DFT results

Task: estimate the RPBE result for the (001) surface plane of RuLa5Te4 in I4/m.
Answer: DFT-RPBE adsorption energy E_ads of H -0.77 eV

Q: What does r2SCAN give for Nb8La3O24 in Pmm2?
A: The magnetic moment per atom is 0.0 μB/atom.

Q: What does HSE06 give for In3Bi2S7 in Cmc21?
A: The computed electronic band gap is 0.0 eV.

Q: What does r2SCAN give for Ga2InN3 in Cmc21?
A: The ion-clamped dielectric constant (r²SCAN) is 6.14.
In experiments on Ga2InN3 (alloy, P63mc), the electronic permittivity is 5.48 (film, NIR-UV spectroscopic ellipsometry).

Task: estimate the r²SCAN+rVV10 result for ZnNi3 in Pm-3m.
Answer: bulk elastic modulus 201 GPa

Task: estimate the r2SCAN result for Sr23Ca8MoO32 in P4/mmm.
Answer: bulk elastic modulus 98 GPa

Task: estimate the r2SCAN result for AuSbSO2F6 in P21/c.
Answer: bulk elastic modulus 9 GPa

Q: What does r2SCAN give for a neutral O vacancy in alpha-Ga2O3 in R-3c?
A: The change in net spin moment caused by a single vacancy is 0.00 μB.

Task: estimate the an optimally tuned hybrid (PBE-based, with a spin-orbit correction) result for ScCuBa2O4 in P4/mmm.
Answer: computed energy difference ΔEg between the smallest direct and fundamental band gaps using the optimally tuned (OT) hybrid 0.13 eV

Task: estimate the r2SCAN result for the (112) surface plane of AlMnFe2 in I4/mmm.
Answer: DFT-r2SCAN adsorption energy of atomic fluorine -1.347 eV

Q: What does HSE06 give for SnCdAg2Te2Se2 in C2?
A: The computed Eg (direct) is 0.79 eV.

Q: What does r2SCAN give for a neutral O vacancy in La2(SO4)3 in R-3c (O-rich)?
A: The formation enthalpy is 3.1 eV.

Q: What does HSE06 with spin-orbit coupling where it matters, over all directions give for Sr2YSbO6 in P21/c?
A: The CBM effective mass is 0.42 m₀.

Task: estimate the r2SCAN result for the (100) surface of NbPt8 in I4/mmm.
Answer: workfunction 5.3 eV

Task: estimate the r2SCAN result for Zn3As2O8 in P21/c.
Answer: ion-clamped dielectric constant (r²SCAN) 3.20

Task: estimate the PBE0 result for orthorhombic CoLa2O4.
Answer: computed Eg (direct) 4.25 eV, calculated density 6.87 g cm⁻³ and formation energy ΔEcp relative to the most competing phases 38 meV atom⁻¹